First-principles data

Calculations on CdHgBe3Se5 in Imm2 with PBE yield a volume of 21.8 Å³ per atom. With PBEsol, we obtain for inverse Heusler Mn$_{2}$CoSi a theoretical band gap of 0.00 eV. With r²SCAN, we obtain for the barium strontium zirconium oxide BaSrZr$_{2}$O$_{6}$ in Imm2 (at a pressure of 8 GPa) a lattice constant a of 5.797 Å, a lattice constant b of 8.153 Å, a lattice constant c of 5.832 Å, a density of 6.065 g/cm³, a mean distance to the nearest neighbour of 2.169 Å and a shortest distance from Sr to its first shell of neighbours of 2.514 Å. Calculations on BaCdMoWO$_{8}$ in I-4 with BLYP yield an energy of formation of -2.34 eV per atom. Calculations on B2 FeRh in Pm-3m (under biaxial strain of -1.5% in the (001) plane) with PBE yield a density of states within about 0.2 eV of the Fermi level of 0.958 states/eV per atom, a mean Fermi velocity of 3.125 10⁵ m/s, a spin polarisation near the Fermi level of -77.94 % and a largest spin moment on one atom of 3.111 μB. In the lab, unstrained FeRh (CsCl type, Pm-3m) shows an ordered moment of 3.3 μB (for Fe, antiferromagnetic phase, neutron diffraction). With PET-OMat-S+D3(BJ) (machine-learned potential), we obtain for chalcopyrite CuInSe$_{2}$ in I-42d (under biaxial strain of -0.75% in the (001) plane) an energy relative to the unstrained cell of 0.444 meV/atom and a mean in-plane stress, positive in tension of -0.398 GPa. With PET-OMAD-S (machine-learned potential), we obtain for the calcium gallium phosphide CaGa$_{2}$P$_{2}$ in P6$_{3}$/mmc an energy of formation of -0.69 eV per atom. Calculations on anatase HfO$_{2}$ (under biaxial strain of -3% in the (001) plane) with PBE (remark: without LO-TO splitting) yield a top optical phonon of 707 cm⁻¹. In the lab, unstrained HfO2 (P21/c) shows a highest zone-centre phonon of 773 cm⁻¹ (Raman scattering). With PBE+D3(BJ), we obtain for Bi$_{2}$Sb$_{2}$S$_{3}$Te$_{3}$ in R3m (under biaxial strain of +1% in the (001) plane) a volume of 28.4 Å³ per atom. Calculations on TaW$_{3}$ intermetallic in Cmmm with EAM (force field) yield a volume of 16.3 Å³ per atom. With PBE, we obtain for fcc Y in Fm-3m a density of states within about 0.2 eV of the Fermi level of 1.615 states/eV per atom, a mean Fermi velocity of 3.366 10⁵ m/s, a shear modulus (Hill average) of 22.56 GPa, a Young's modulus (Hill average) of 56.79 GPa, an elastic constant C11 of 57.66 GPa and an elastic constant C12 of 29.98 GPa. Experiment gives Y (P63/mmc) a Young's modulus of 66 GPa. Experiment gives Y (α, P63/mmc) a shear modulus of 25.5 GPa. Calculations on diamond-cubic Ge with LDA yield a volume of 22.9 Å³ per atom. As measured, it has a volume of 22.64 Å³/atom (298 K, diffraction). With r²SCAN, we obtain for In$_{4}$Al$_{2}$P$_{3}$Sb$_{3}$ in P3m1 ([0001] axis strained uniaxially by +0.75%) an energy relative to the unstrained cell of 0.569 meV/atom and a uniaxial stress, positive in tension of 0.786 GPa. Calculations on Rb$_{2}$FBr in P4/mbm (ε = +1% along [100], all other strain components zero) with MACE-MPA-0 (machine-learned potential) yield an energy relative to the unstrained cell of 0.277 meV/atom and a uniaxial stress, positive in tension of 0.273 GPa. With MACE-MPA-0 (machine-learned potential), we obtain for CaZnO2 in C2/m a bulk modulus of 111 GPa. Calculations on VGaC2 in P3m1 with PET-OMAD-S (machine-learned potential) yield an energy of formation of 0.46 eV per atom. Calculations on K$_{3}$Cl$_{2}$Br in P-6m2 with PET-MAD-S 1.6 (machine-learned potential) yield a volume of 32.8 Å³ per atom. Calculations on the sodium iron oxide NaFeO$_{2}$ in C2/m with TPSS yield a net moment of 0.00 μB per atom. Experiment gives NaFeO2 (R-3m) a saturation moment per atom of 1.25 μB (in a saturating field, pulsed-field magnetization to 25 T). With PBE, we obtain for willemite-II Si$_{3}$N$_{4}$ (+3.38% shear, axes [001] and [110]) a static permittivity of 9.4. When unstrained Si3N4 (amorphous) is measured, the static permittivity is 7.2 (298 K). With PBE0@PBE, we obtain for the sodium mercury iodide Na$_{2}$HgI$_{4}$ in I-4 a theoretical band gap of 3.95 eV. With PBEsol, we obtain for Ge$_{3}$Sb$_{4}$ in P31c an energy of formation of 0.20 eV per atom. With WC, we obtain for MnFe$_{2}$Ni$_{9}$ intermetallic in P-3m1 (under biaxial strain of +1.5% in the (0001) plane) a density of states within about 0.4 eV of the Fermi level of 0.837 states/eV per atom, a spin polarisation near the Fermi level of -34.89 % and a largest spin moment on one atom of 3.145 μB. With PBEsol, we obtain for epsilon-TiH2 in I4/mmm (remark: without LO-TO splitting) a top optical phonon of 1372 cm⁻¹. Calculations on the lead tin selenide Pb$_{4}$SnSe$_{5}$ in I4/mmm ([001] axis strained uniaxially by +1.6%) with PBE yield a lattice constant a of 4.370 Å, a lattice constant c of 31.44 Å, a density of 7.425 g/cm³, a mean distance to the nearest neighbour of 3.087 Å, a shortest distance from Se to its first shell of neighbours of 3.080 Å and a longest distance from Se to its first shell of neighbours of 3.202 Å.